YWB4 [Pbam] (temperature: 300) was studied in DFT-HSE06, where its largest eigenvalue of the κl tensor at room temperature (HSE06 + BTE) equals 63.21 W/m·K, its average lattice thermal conductivity without isotope scattering at room temperature from the Boltzmann transport equation using HSE06 equals 51.32 W/m·K, its relative weight of the four-phonon channel in the scattering of phonons that carry heat, from HSE06-based Boltzmann transport at room temperature equals 1.8 %, its phonon MFP at 50% of cumulative κL at room temperature from the HSE06 Boltzmann transport equation equals 282.8 nm, its aa component of the lattice thermal conductivity tensor at room temperature (phonon Boltzmann equation, DFT-HSE06) equals 43.01 W/m·K and its lattice thermal conductivity along the b axis at room temperature from the Boltzmann transport equation with HSE06 equals 38.93 W/m·K.

Experiment gives MnPd2 (Pnma) an ordered moment of 4 μB (orthorhombic, powder, for Mn, sample with 32 at% Mn, neutron diffraction). MnPd2 [Pnma] was studied in DFT-r2SCAN, where its largest atom-resolved magnetic moment equals 4.16 μB, its net magnetization equals 0.00 T, its magnitude of the spin polarisation P at the Fermi energy equals 0.00 % and its FM stabilisation energy against the most favourable competing order equals -87 meV per magnetic atom.

Within r2SCANh, Sr4As2O [I4/mmm] is found to have a computed E_gap of 2.02 eV.

Within DFT-HSE06, Al2Mo3O12 [Pbcn] is found to have a computed E_gap of 5.29 eV.

As measured, CaPd3Ti4O12 (Im-3) has a volume of 10.54 Å³/atom (300 K, diffraction). CaPd3Ti4O12 [Im-3] was studied in DFT-r2SCAN, where its atomic volume equals 10.5 A^3/atom.

MnFe2TiO6 [R3] was studied in r2SCAN+U with independent particles and r2SCAN+U's gap, where its polarization anisotropy of the absorption onset equals 0.00 eV, its ion-clamped dielectric constant within the independent-particle approximation (IPA) equals 7.03, its absorption coefficient at 589 nm equals 21.08 per μm and its theoretical maximum solar cell efficiency for a film 30 nm thick equals 17.4 %.

Within strained cells' levels (r2SCAN, without spin-orbit coupling), YScTe2Se2 [P-1] (temperature: 600, bands: hse06, carriers: electrons, doping: 19) is found to have a deformation potential constant E1 for electrons of 4.4 eV.

Within MPB, on r2SCAN with the gap of HSE06, MgSb2Se4 [Pnma] is found to have a minimum center-to-center spacing of two waveguides at a wavelength of 1310 nm of 789 nm.

Within r2SCAN+U, iron antimonate (FeSbO4) [Cmmm] is found to have a formation energy of -1.69 eV atom⁻¹.

Within DFT-r2SCAN, Sc7B8O3 [R-3m] is found to have a computed E_gap of 0.00 eV.

Within DFT-r2SCAN, BiInWO6 [Pna21] is found to have an atomic volume of 13.2 A^3/atom.

Within r2SCAN+U, Ba2CuTeO6 [P-1] is found to have a computed smallest valence-to-conduction band separation at the same k-point of 1.95 eV.

KNa5V2O2S6 [P2_1/m] was studied in DFT-HSE06, where its formation energy equals -1.48 eV atom⁻¹.

GaSn3Sb4 [Pm-3m] was studied in r2SCAN, from the Fermi surface, where its ⟨ħω_p⟩ equals 7.62 eV.

Within r2SCAN+rVV10, ScGeSb [P4/nmm] is found to have a net magnetization of 0.00 μB per atom.

Be11Si7O22N2 [P1] was studied in DFT-r2SCAN, where its net magnetization equals 0.00 μB per atom.